First-principles data

With HSE06+D3(BJ), we obtain for a neutral Sn vacancy (next to 2 S and 4 Se) in ordered SnS0.5Se1.5 (No. 31) (24-atom cell, μ_i = μ_i(pure element)) (remark: doubtful: it includes the strain energy of another functional's geometry) a defect formation energy of 3.26 eV.

With GGA-PBEsol, we obtain for the ScZrIrAg(1 1 0) surface (No. 216) (9.3 Å thin film) a near-Fermi-level density of states (DOS, window half-width ≈ 0.2 eV) of 0.834 states/eV per atom.

With GGA-PBEsol, we obtain for neutral H in an interstitial position in Mg3Ga (No. 187) (supercell of 48 atoms, under magnesium-rich conditions) a defect formation energy of 0.07 eV.

With HSE12s, we obtain for the CoNiInSb(1 0 0) surface (No. 4) (4.9 Å thin film) a near-Fermi-level density of states (DOS, window half-width ≈ 0.2 eV) of 0.381 states/eV per atom, a spin polarization ratio near the Fermi energy of 35.14 % and a maximum atom-resolved spin moment of 2.121 μB.

Calculations on a neutral O interstitial in BaCaGa (P4/nmm) (24-atom cell, from the pure elements) with BEEF-vdW (remark: doubtful: it includes the strain energy of another functional's geometry) yield a defect formation energy of -4.92 eV.

Calculations on a neutral Nb vacancy (14-fold site) in TiNb2As (P1) (32-atom cell) with r²SCAN yield a mean outward relaxation of the nearest neighbours around the defect of -0.009 Å and a maximum displacement of a host atom from its unrelaxed position of 0.296 Å.

With r²SCAN, we obtain for Ti substituting for Zr in ZrCuGa (F-43m) (1 in 8) a substitution energy E_sub of 0.62 eV.

Calculations on a nanosheet of HfS2Br2 (No. 12) (2L) with HSE12 yield an electron affinity χ of 3.91 eV.

Calculations on Ag8In2Ga (No. 12) with r²SCAN yield a cell volume per atom of 18.0 Å^3/atom.

Calculations on a substitutional S impurity at the Se site (site 1 of 2) in YCu2BiO2Se2 (No. 99) (substitution level 1/8) with r²SCAN yield a substitution energy E_sub of -0.21 eV.

Calculations on neutral B in an interstitial position in Sc2GeSe (No. 166) (28 atoms per supercell) with DFT-LDA yield a near-Fermi-level density of states (DOS, window half-width ≈ 0.4 eV) of 0.298 states/eV per atom.

With TASK, we obtain for a nanosheet of ZrVS2Se2 (No. 10) (1L) a near-Fermi-level density of states (DOS, window half-width ≈ 0.2 eV) of 0.318 states/eV per atom, a spin polarization ratio near the Fermi energy of 80.94 % and a maximum atom-resolved spin moment of 1.541 μB.

With r²SCAN+rVV10, we obtain for the La3CoAl3Si2(10-10) surface (No. 189) (12.2 Å thin film) a surface energy of 1.22 J/m^2.

Calculations on a neutral Ir vacancy in IrNiSi (No. 129) (24-atom cell, μ_i = μ_i(pure element)) with BLYP (remark: doubtful: it includes the strain energy of another functional's geometry) yield a defect formation energy of -0.42 eV.

Calculations on a substitutional Te impurity at the S site in Ta14AuS2 (No. 148) (substitution level 1/4) with r²SCAN+SOC yield a near-Fermi-level density of states (DOS, window half-width ≈ 0.4 eV) of 0.630 states/eV per atom.

With HISS, we obtain for the SrAgCu(1 0 0) surface (No. 119) (6.4 Å thin film) a calculated band gap E_g of 0.00 eV.

Calculations on a neutral Ga vacancy (site 4 of 8) in Ga8P2As3Sb3 (No. 6) (32-atom cell, μ_i = μ_i(pure element)) with r²SCAN+SOC (remark: doubtful: it includes the strain energy of another functional's geometry) yield a defect formation energy of 2.88 eV.

Calculations on the cubic ceria(1 1 1) surface (6.2 Å thin film) with TASK yield a calculated band gap E_g of 2.38 eV. Measurements on bulk CeO2 (Fm-3m) find a band gap of 3.2 eV (bulk).

Calculations on a neutral Sb vacancy (5-fold site) in Ba2Cu4SnSb3 (No. 115) (30-atom cell, μ_i = μ_i(pure element)) with r²SCAN yield a defect formation energy of 2.86 eV.

With GGA-PBEsol, we obtain for NaLi2Au3C6 (No. 155) a m_e* of 0.25 m₀.

With DFT-LDA, we obtain for a substitutional Ir impurity at the Al site (11-fold site) in Cu2Al3 (No. 164) (substitution level 1/18) (remark: doubtful: it includes the strain energy of another functional's geometry) a substitution energy E_sub of -1.50 eV.

Calculations on Li3NbO4 (I4/mmm) with HSE yield a cell volume per atom of 8.9 Å^3/atom. In the lab, Li3NbO4 (C2/m) shows a volume of 9.48 Å³/atom (300 K, diffraction).

With GW (G₀W₀@r²SCAN), we obtain for antifluorite lithium oxide a calculated largest gap near E_F of 7.450 eV and a calculated energy gap between occupied and unoccupied states of 7.450 eV. In the lab, it shows a band gap of 8.0 eV (single crystal).

Calculations on a substitutional La impurity at the Ca site in Ca2NbNi3As4 (No. 21) (substitution level 1/6) with HSEsol yield a near-Fermi-level density of states (DOS, window half-width ≈ 0.4 eV) of 0.354 states/eV per atom.

Calculations on a substitutional Al impurity at the In site in ScIn2Hf4N7 (No. 12) (substitution level 1/4) with GGA-PBEsol yield a near-Fermi-level density of states (DOS, window half-width ≈ 0.4 eV) of 0.170 states/eV per atom.

With r²SCAN+SOC, we obtain for TaW5Mo6 (No. 71) a near-Fermi-level density of states (DOS, window half-width ≈ 0.4 eV) of 0.446 states/eV per atom.

Calculations on Sn substituting for Ti (site 3 of 4) in Hf3Ti4CN6 (R3m) (25% Sn) with HSE yield a near-Fermi-level density of states (DOS, window half-width ≈ 0.4 eV) of 0.200 states/eV per atom.

Calculations on a nanosheet of ScTaS4 (No. 10) (3L) with sX-LDA yield a calculated minimum direct band gap of 0.335 eV.

Calculations on the ordered Mg0.5Cd0.5O(0 1 0) surface (No. 59) (4.5 Å thin film) with MS0 yield an electron affinity χ of 3.33 eV.

Calculations on the (001) surface of MgFeF4 (C2/c) (5.3 Å film) with PBEsol+DMFT yield a maximum long-time d-shell magnetic moment in the paramagnetic phase of 3.931 μB and a maximum instantaneous local moment of a d shell of 3.939 μB.

Calculations on the (110) surface of CoCu2Al2 (I4mm) (6.3 Å film) with HSE (remark: doubtful) yield a spin polarization ratio near the Fermi energy of 9.05 %.

Calculations on Zn2HfSiO6 (R3) with AK13 yield a m_e* of 0.44 m₀.